Computed values

compound, symmetry, system, theory, remark, result, experiment
Mo1 Nb1 S2 Se2, P-6m2, -, r2SCAN+rVV10, -, min. optical phonon freq. at Γ (imag. as negative) 24.94 cm⁻¹, -
Cu1 Hf1 Ir1, Cmcm, -1.6% (010) biaxial strain, PET-OMat-S (machine-learned potential), without LO-TO splitting, highest Γ-point phonon frequency 261 cm⁻¹, -
RuSi, P21/c, -, r2SCAN+SOC, -, D(E) averaged from about 0.2 eV below to about 0.2 eV above EF 0.476 states/eV per atom, -
H1 I2 La1, R3m, -, DFT (LDA), -, effective mass of electrons 1.21 m0, -
Pt1 Ta2, I4/mcm, -, DFT (PBEsol), without LO-TO splitting, highest Γ-point phonon frequency 281 cm⁻¹, -
chalcopyrite ZnGeAs2, -, 2 GPa, HISS+SOC, -, V/N 21.7 Å³/atom, ZnGeAs2 (I-42d) at ambient pressure: volume 22.40 Å³/atom (diffraction)
Ga1 Ge1 Pt1, F-43m, -, AM05, -, D(E) averaged from about 0.4 eV below to about 0.4 eV above EF 0.314 states/eV per atom, -
As2 Ga6 P3 Sb1, P3m1, -, PET-MAD-S 1.6 (machine-learned potential), -, E_f -0.40 eV per atom, -